First-principles data

With rev-vdW-DF2, we obtain for PbSe (lead selenide) (space group Cmcm) (-1.2% uniaxial strain along [100]) a volume of 28.5 Å³ per atom. When unstrained PbSe (Fm-3m) is measured, the volume is 28.71 Å³/atom (diffraction).

Calculations on Ba4AlFeNb2O12 (space group Amm2) (+4.5% uniaxial strain along [010], other dimensions held) with DFT-HSE06 yield a total magnetic moment per atom of 0.25 μ_B/atom.

Calculations on CaCo2TiO6 (space group R32) with MACE-MPA-0 (machine-learned potential) (remark: without LO-TO splitting) yield a highest phonon wavenumber at q = 0 (without LO–TO splitting) of 514 1/cm.

Calculations on Ti2SiTe6 (space group C2/m) (+2% biaxial strain in the (001) plane) with rev-vdW-DF2 yield a density of states N(E) averaged over approximately EF ± 0.2 eV of 0.428 states/eV per atom and an average in-plane stress (σxx + σyy)/2 (tensile > 0) of 1.729 GPa.

Calculations on Cs2Ga2SO3 (space group R-3m) with DFT-PBE yield an electron band mass of 0.23 mₑ.

Calculations on VPtS2Se2 (space group P2/m) with DFT (LDA) yield a total magnetic moment per atom of 0.19 μ_B/atom.

With Stillinger-Weber (force field), we obtain for a 2D sheet of WS2 (tungsten disulfide) (+1.5% uniaxial strain along a shortest lattice vector) a strain-induced change in total energy of 2.386 meV/atom and a uniaxial stress (tension positive) of 1.788 N/m.

With DFT-r2SCAN, we obtain for Fe3MnPtNi (space group P4mm) (-1.5% biaxial strain in the (001) plane) a calculated band gap of 0.00 eV.

Calculations on Au3AsS3 (space group R3c) (on the lattice of Ag3AsS3) with DFT-PBEsol yield an average nearest-neighbour interatomic distance of 2.306 Å and a ⟨d⟩ from the Au site to its 3 NNs of 2.594 Å.

Calculations on a 2D sheet of BN (boron nitride) (+1.2% uniaxial strain along a shortest lattice vector) with Tersoff (force field) (remark: without LO-TO splitting) yield a highest phonon wavenumber at q = 0 (without LO–TO splitting) of 1656 1/cm.

With DFT-PBE, we obtain for Cu3In2AlO6 (space group C2/m) a ΔEf of -1.42 eV per atom.

Calculations on GaBNP (space group Pm) (on the lattice of AlBNP) with DFT-PBE yield an average nearest-neighbour interatomic distance of 1.772 Å and a mean first-shell distance ⟨R⟩ for the Ga site of 2.040 Å.